First-principles data

formula	symmetry	case	method	remark	result	experiment
cubic RuPtAgAl	F$\bar{4}$3m	-	rVV10	without LO-TO splitting	highest zone-center phonon frequency 210 cm⁻¹	-
monoclinic CeY$_3$Rh$_4$P$_4$	C2	under biaxial strain of +2% in the (001) plane, other dimensions fixed	r²SCAN	-	mean distance to the nearest neighbour 2.580 Å; shortest distance from Rh to its first shell of neighbours 2.348 Å; longest distance from Rh to its first shell of neighbours 2.398 Å	-
tetragonal La$_4$Ni$_6$Au$_2$SiGe$_7$	I$\bar{4}$2m	(001) in-plane biaxial strain of +2%	r²SCAN+rVV10	-	volume 17.9 Å³ per atom	-
cubic CoPd$_7$	Fm$\bar{3}$m	-	r²SCAN	-	elastic constant C44 90.13 GPa; largest spin moment on one atom 2.384 μB; Poisson's ratio (Hill average) 0.338; longitudinal speed of sound in a polycrystal 4.866 km/s; transverse speed of sound in a polycrystal 2.407 km/s; elastic Debye temperature 328.9 K	-
tetragonal TlLiZnS$_2$	I$\bar{4}$m2	-	SCAN+rVV10	-	formation energy -0.95 eV per atom	-
RuCu6Pd2	Immm	-	GGA-PBEsol	-	volume 12.4 Å³ per atom	-
tetragonal Ti$_6$RuRh	I4/mmm	-	HSE	-	density of states within about 0.2 eV of the Fermi level 0.735 states/eV per atom; shear modulus (Hill average) 83.36 GPa; Young's modulus (Hill average) 213.0 GPa; elastic constant C11 261.3 GPa; elastic constant C12 135.7 GPa; elastic constant C13 107.6 GPa	-
cubic carbon diselenide	Pa$\bar{3}$	at a pressure of 0.5 GPa	HSE	-	mean electron effective mass 1.52 electron masses	-
InAl2GaSb3As	Pm	+1% biaxial strain in the (001) plane	GGA-PBEsol	-	energy relative to the unstrained cell 1.779 meV/atom; mean in-plane stress, positive in tension 1.003 GPa	-
rhombohedral lead zirconate	R$\bar{3}$c	+4.5% shear deformation between [1$\bar{1}$00] and [0001]	DFT-LDA	doubtful	hole mass (harmonic mean over directions) 0.780 m_e	-
Ru3PtNi2	P3m1	-	r²SCAN	-	density of states within about 0.2 eV of the Fermi level 1.011 states/eV per atom; spin polarisation near the Fermi level -43.79 %; largest spin moment on one atom 0.976 μB; orbital moment of the most magnetic element 0.058 μB	-
Al2SnI6	R3	on the lattice of Ga2SnI6	B3PW91	-	theoretical smallest direct gap 3.308 eV	-
tetragonal PdAl$_8$	I4/mmm	-	PET-MAD-S 1.6 (machine-learned potential)	-	formation energy -0.19 eV per atom	-
NbSn2	Fddd	at 1 GPa	DFT-LDA	-	density of states within about 0.4 eV of the Fermi level 0.532 states/eV per atom	-
orthorhombic ScMnGe	Pnma	-	PET-OMat-S (machine-learned potential)	-	volume 16.7 Å³ per atom	-
triclinic C$_{10}$H$_{12}$O$_8$	P$\bar{1}$	at a pressure of 4 GPa	r²SCAN50	-	theoretical band gap 7.65 eV	-
Ba2La2Cu2Se3S3	Pm	-	B3PW91	-	theoretical smallest direct gap 2.144 eV	-
tetragonal dicobalt boride	I4/mcm	+1% strain applied along the [110] axis	PET-OMat-S (machine-learned potential)	-	volume 8.7 Å³ per atom	unstrained Co2B (I4/mcm): volume 8.85 Å³/atom (diffraction)
rhombohedral boron monoselenide	R$\bar{3}$m	-	RPA@r²SCAN	-	formation energy -0.29 eV per atom	-
tetragonal Co$_2$NiGa$_3$	P4/mmm	(001) in-plane biaxial strain of -1%	r²SCAN	-	volume 11.6 Å³ per atom	-
cubic CsNbN$_2$	Fd$\bar{3}$m	-	TASK	-	median energy of the optical transitions 5.147 eV	-
rhombohedral Ta$_3$WB$_3$	R3m	-	r²SCAN	-	density 13.96 g/cm³; mean distance to the nearest neighbour 2.230 Å; lattice constant a 3.218 Å; lattice constant c 30.21 Å; mean distance from the B site to its 6 nearest neighbours 2.249 Å	-
rhombohedral CdPbF$_6$	R$\bar{3}$	-	GGA-PBEsol	doubtful: the cell is unstable against strain in DFT	elastic constant C13 37.40 GPa; elastic constant C33 99.13 GPa	-
trigonal BaRhWO$_6$	P312	-	GGA-PBEsol	-	density of states within about 0.2 eV of the Fermi level 0.531 states/eV per atom; spin polarisation near the Fermi level -78.63 %; largest spin moment on one atom 0.587 μB	-